Crystal & Space group & Case & Functional & Remark & Result & expt. \\
\hline
YTlS$_2$ & No. 12 & - & PET-OMAD-S (machine-learned potential) & - & incompressibility 50 GPa & - \\
SrCu2Te2 & I4/mmm & -2.4% uniaxial strain along [100] & HSE & without LO-TO splitting & ω$_{max}$(Γ) 140 1/cm & - \\
Mg3Zn3S4Se2 & P3m1 & - & WC & - & V/N 21.9 Å³/atom & - \\
ZnAgIn & P4/nmm & - & r²SCAN & - & theoretical density 8.485 g/cc; mean nearest-neighbor separation 2.741 Å; unit cell dimension a 3.668 Å; unit cell dimension c 8.379 Å; average of the 10 shortest interatomic distances from the Zn site 2.893 Å & - \\
VIr$_2$Rh & No. 123 & biaxial ε$_∥$ = +2%, (110) plane & HSE & without LO-TO splitting & ω$_{max}$(Γ) 219 1/cm & - \\
Ba$_2$SrBr$_6$ & No. 189 & - & GGA-PBEsol & without LO-TO splitting & ω$_{max}$(Γ) 144 1/cm & - \\
ZnSiAs2 & R3m & - & PET-MAD-S 1.6 (machine-learned potential) & - & lowest Γ-point phonon frequency excluding acoustic modes (imaginary reported as negative) 65.16 1/cm & - \\
Ba$_3$Ca$_2$SnS$_6$ & No. 5 & - & DD-r2SCANH & - & calculated E$_{gap}$ 3.08 eV & - \\
tetragonal perovskite KNbO$_3$ & - & - & AM05 & - & V/N 12.9 Å³/atom & volume 12.98 Å³/atom (diffraction) \\
AgCuScAlS4 & I-4 & - & r²SCAN & - & orientationally averaged electronic relative permittivity ε$_r$,∞ 6.362; static refractive index n(0) averaged over directions 2.522 & - \\
ZnP$_2$ & No. 33 & - & LDA & - & electron effective mass m* 0.48 m0 & - \\
Ni$_2$Si$_3$ & No. 194 & - & PBEsol+DMFT & - & largest persistent d-electron local moment in the paramagnet 0.020 μB; largest instantaneous d-electron local moment 0.970 μB; quasiparticle mass renormalisation 1.075 & - \\
CaMg$_2$P$_2$O$_8$ & No. 147 & - & r²SCAN & - & electron effective mass m* 0.51 m0 & - \\
Cu$_2$PtAl$_3$ & No. 65 & - & HSE & - & V/N 13.8 Å³/atom & - \\
Au$_2$AgPd$_3$In$_2$ & No. 21 & - & GGA-PBEsol & - & theoretical density 13.11 g/cc; mean nearest-neighbor separation 2.823 Å; unit cell dimension a 5.654 Å; unit-cell edge length b 8.325 Å; unit cell dimension c 5.653 Å; average of the 12 shortest interatomic distances from the Pd site 2.867 Å & - \\
TiFe$_2$Co$_2$Au & No. 44 & - & PBEsol+SOC & doubtful & net spin moment 1.07 μB/atom & - \\